CdAl₄Sb₄Se (space group No. 160) / DFT-HSE06 / formation energy: -0.4 eV per atom
RuIrNi₃Al₅ (space group No. 99) / SCAN (remark: doubtful: it includes the strain energy of another functional's geometry) / formation energy: -0.9 eV per atom
C₄H₁₀Se (space group No. 1) / r²SCAN+D3(BJ) / formation energy: -0.2 eV per atom
ScPtNiGa (space group P63mc) / PET-OMat-S (machine-learned potential) / formation energy: -0.8 eV per atom
ordered Cd₀.₅Hg₀.₂₅Zn₀.₂₅Se (space group No. 46) / DFT-HSE06 / formation energy: -0.7 eV per atom
cubic Laves phase ZrCo₂ / RPA@r²SCAN / formation energy: -0.3 eV per atom; vs experimental value: formation enthalpy -107 kJ/mol, or -0.371 eV/atom (298 K, direct synthesis calorimetry)
Ti₄TaCrB₄ (space group No. 156) / PET-OMat-S (machine-learned potential) / formation energy: -0.2 eV per atom
Fe₃Cu (space group No. 194) / r²SCAN+rVV10 (remark: doubtful) / formation energy: 0.2 eV per atom
NiAuSn (space group No. 216) / DFT-PBEsol / formation energy: 0.1 eV per atom
SrMg₂O₃ (space group No. 71) / MACE-MPA-0 (machine-learned potential) / formation energy: -2.8 eV per atom
Mo10CuNiAl4 (space group I-42m) / SevenNet-0 (machine-learned potential) / formation energy: -0.2 eV per atom
TiTe₂ (space group No. 186) / SevenNet-l3i5 (machine-learned potential) (remark: doubtful: it includes the strain energy of another functional's geometry) / formation energy: -0.7 eV per atom; vs experimental value: TiTe2 (P-3m1): formation enthalpy -50.9 kcal/mol
Hf₄MnCu (space group No. 123) / DFT-PBEsol / formation energy: -0.1 eV per atom
Rb₂LiCrH₆ (space group No. 164) / DFT (LDA) (remark: doubtful: it includes the strain energy of another functional's geometry) / formation energy: -0.4 eV per atom
Pb₄Rh₂Au₂CN (space group No. 139) / r²SCAN+SOC (remark: doubtful: it includes the strain energy of another functional's geometry) / formation energy: 0.5 eV per atom
CaScSeS (space group No. 160) / MS2 (remark: doubtful: it includes the strain energy of another functional's geometry) / formation energy: -2.0 eV per atom